1. Cu₅Au₂Ni in Pmmm: PET-OMat-S (machine-learned potential) atomic volume 13.4 Å3/atom
2. CH7N7O4 in Pc: HSE06+D3(BJ) atomic volume 9.3 Å3/atom [experiment: volume = 9.59 Å³/atom (293 K, diffraction)]
3. Rh₆Hf₇ in R3̄m: MACE-MPA-0 (machine-learned potential) bulk elastic modulus 154 GPa
4. Co₂BeSi in P4/mmm: DFT (LDA) electronic density of states near the Fermi level (within about 0.2 eV) 0.403 states/eV per atom, mean Fermi velocity ⟨v_F⟩ 2.719 10⁵ m/s
5. GaNiTa in Cmcm, (010) in-plane biaxial strain of -3%: DFT-r2SCAN first-shell Ta bond distance (max.) 2.943 Å, out-of-plane strain normal to (010) 4.272 %
6. RuHf₃Sr₄O₁₂ in P4/mmm, in the Ba₄Hf₃RuO₁₂ lattice: BEEF-vdW computed bandgap energy 0.00 eV
7. cubic perovskite MoBaO₃ in Pm3̄m: DFT-HSE06 atomic volume 12.9 Å3/atom
8. RbScGaF7 in Amm2, -2.4% uniaxial strain along [001]: DFT-HSE06 first-shell Rb bond distance (max.) 3.175 Å, mean lateral strain ε_lat 0.532 %
9. MoNbSe₄ in P3̄m1, uniaxial strain ε = -0.75% along [112̄0]: TM electronic density of states near the Fermi level (within about 0.4 eV) 0.393 states/eV per atom
10. Hf₃Pb₂CaO₉ in Cmmm, pressurized to 3 GPa: DFT-r2SCAN length of lattice vector a 5.782 Å, lattice parameter b 17.30 Å, c-axis lattice parameter 4.071 Å, mass per unit volume 9.248 g/cm^3, mean NN distance 2.173 Å, shortest center-to-vertex distance in the Hf coordination polyhedron 2.029 Å
11. SrBaCl₄ in P4/mmm, (110) in-plane biaxial strain of +0.8%: DFT-r2SCAN atomic volume 31.0 Å3/atom
12. W₃VSe₈ in Pmm2, (010) in-plane biaxial strain of -1%: rev-vdW-DF2 computed bandgap energy 0.00 eV
13. Cr7Ge in Pm-3, +1% biaxial strain in the (111) plane: PET-OMat-S (machine-learned potential) atomic volume 12.0 Å3/atom
14. Pd₂Co₅Fe₃ in P3m1: EAM (force field) bulk elastic modulus 160 GPa
15. Cu₃As₂O₈ in P1̄, under uniaxial strain of -2.25% in the [100] direction, other dimensions fixed: DFT-r2SCAN (remark: not the ground state) max. atomic spin moment m_s 0.725 μ_B, total energy per atom referenced to zero strain 3.040 meV/atom, uniaxial stress σ (positive in tension) -3.676 GPa
16. C4H4O2 in P-1, at 1 GPa: DSH computed E_g^dir 7.462 eV
17. AlPdZrLi in P4₂/mmc: DFT (LDA) electronic density of states near the Fermi level (within about 0.4 eV) 0.482 states/eV per atom
18. Sn₂InSb₃ in Cm: DFT-HSE06 electronic density of states near the Fermi level (within about 0.4 eV) 0.274 states/eV per atom
19. AlKSe₂O₈ in P3̄m1, pressurized to 8 GPa: DFT-PBEsol median energy of optical excitations 10.25 eV
20. TiHf₄S₅Se₅ in P3m1: rVV10 formation energy -1.43 eV atom⁻¹
21. C₁₂H₆N₂O₂S in P2₁/c: r2SCAN+D3(BJ) CBM effective mass 5.59 m0
22. PtTiS₂Se₂ in P3̄m1, in the TiSnS₂Se₂ lattice: SCAN+rVV10 computed bandgap energy 0.25 eV
23. HgCdSTe in R3m: DFT-r2SCAN (remark: without LO-TO splitting) highest optical phonon frequency at Γ 255 1/cm
24. CdRb₂GeSe₄ in C2: DFT-PBEsol formation energy -0.73 eV atom⁻¹
25. CsKTeF6 in P312, +1.2% shear strain between [0001] and [11-20]: DFT-HSE06 mean NN distance 2.246 Å, shortest center-to-vertex distance in the K coordination polyhedron 2.663 Å, first-shell K bond distance (max.) 2.675 Å
26. C₁₂H₄F₄Cl₂O₂ in P1̄: rVV10 (remark: without LO-TO splitting) highest optical phonon frequency at Γ 3133 1/cm
27. AlGa₂Mn₆ in C2/m: PBEsol+DMFT largest persistent d-electron local moment in the paramagnet 3.257 μ_B, max. instantaneous d moment 3.479 μ_B
28. ZrSrPI in R3m: sX-LDA mean Fermi velocity ⟨v_F⟩ 1.693 10⁵ m/s
29. ZrCu2Sn in P63/mmc: DFT-r2SCAN atomic volume 16.9 Å3/atom
30. Pt₂La₃CaSi₂ in Cm: DFT-PBEsol atomic volume 24.5 Å3/atom
31. Mg₄SrGe₃ in P4/mmm: DFT-HSE06 electronic density of states near the Fermi level (within about 0.2 eV) 0.095 states/eV per atom, G_H 41.26 GPa, Young's modulus (Voigt–Reuss–Hill average) 98.02 GPa, elastic constant C11 113.4 GPa, elastic constant C12 16.75 GPa, elastic constant C13 25.27 GPa
32. GeSn3S7Se in R3m: ωB97X computed E_g^dir 5.824 eV